Calculated properties

When Sb2S2Te [I4/mmm, No. 139] (pressure: 2 GPa) is calculated with DFT-PBE, the average volume per atom is 24.9 Å³/atom.
When Sr2CuO2I2 [I4/mmm] (-2.4% uniaxial strain along [110]) is calculated with DFT (LDA), the average volume per atom is 21.2 Å³/atom.
We ran MACE-MPA-0 (machine-learned potential) on InGa4Sb5 [I-4] and found that its average volume per atom is 31.0 Å³/atom.
When PbNi3SnS2 [R-3m] is calculated with DFT-PBE, the average volume per atom is 17.5 Å³/atom.
When WMoSeTe3 [P3m1] (-1.6% biaxial strain in the (0001) plane) is calculated with rev-vdW-DF2, the average volume per atom is 23.5 Å³/atom.
When Ba2TiSnO6 [Fm-3m, No. 225] ((001) biaxial strain, ε = -1.2%) is calculated with PET-OMat-S (machine-learned potential), the average volume per atom is 13.7 Å³/atom.
We ran DFT-r2SCAN on ScCdInO4 [R3m, No. 160] and found that its average volume per atom is 13.7 Å³/atom.
We ran DFT-PBEsol on NaCuO2 [P4/mmm, No. 123] and found that its average volume per atom is 11.2 Å³/atom. When NaCuO2 (C2/m) is measured, the volume is 11.45 Å³/atom (diffraction).
When Mg16GdAl12 [R3m, No. 160] is calculated with PBE+U, the average volume per atom is 20.3 Å³/atom.
When NiBNP [P-6m2, No. 187] is calculated with DFT (LDA), the average volume per atom is 12.6 Å³/atom.
When LiZnF3 [Pnma] is calculated with DFT-PBEsol, the average volume per atom is 10.3 Å³/atom.
When α-GaN is calculated with DFT-r2SCAN, the average volume per atom is 11.4 Å³/atom. Experiment gives GaN (P63mc) a volume of 11.52 Å³/atom (diffraction).
We ran DFT-PBEsol on Ga3B3N5As [Cm, No. 8] and found that its average volume per atom is 11.2 Å³/atom.
We ran DFT-PBEsol on In2GaSb3 [Imm2, No. 44] and found that its average volume per atom is 32.5 Å³/atom.
We ran DFT-PBEsol on L10 NiPt [P4/mmm, No. 123] and found that its average volume per atom is 12.8 Å³/atom.
When Ti2TaAl5 [Pmm2] is calculated with DFT-PBEsol, the average volume per atom is 15.7 Å³/atom.
We ran DFT-PBE on Ni3Ga2Sn2 [Cm, No. 8] ([100] axis strained uniaxially by -1%) and found that its average volume per atom is 16.5 Å³/atom.
When ScGaAlN3 [Imm2] is calculated with PET-MAD-S 1.6 (machine-learned potential), the average volume per atom is 9.7 Å³/atom.
When PtPd3Ge2Si2 [Pm, No. 6] (pressure: 2 GPa) is calculated with PET-OMAD-S (machine-learned potential), the average volume per atom is 15.1 Å³/atom.
We ran MACE-MPA-0 (machine-learned potential) on HfVO4 [I-4m2] (started as F222) and found that its average volume per atom is 12.8 Å³/atom.
We ran rigid-ion Morse (force field) on Zn2SnGeO6 [R3, No. 146] ((0001) biaxial strain, ε = +2.25%) and found that its average volume per atom is 10.8 Å³/atom.
We ran MACE-MPA-0 (machine-learned potential) on Ga3Al2Sb3Bi2 [R3m, No. 160] and found that its average volume per atom is 31.2 Å³/atom.
When CuSe [P63mc, No. 186] is calculated with DFT (LDA), the average volume per atom is 18.9 Å³/atom. In experiments on CuSe (P63/mmc), the volume is 19.31 Å³/atom (diffraction).
When LuRu3B2 [P6/mmm, No. 191] ((0001) biaxial strain, ε = +3%) is calculated with DFT-PBEsol, the average volume per atom is 13.2 Å³/atom. Measurements on unstrained LuRu3B2 (P6/mmm) find a volume of 12.88 Å³/atom (diffraction).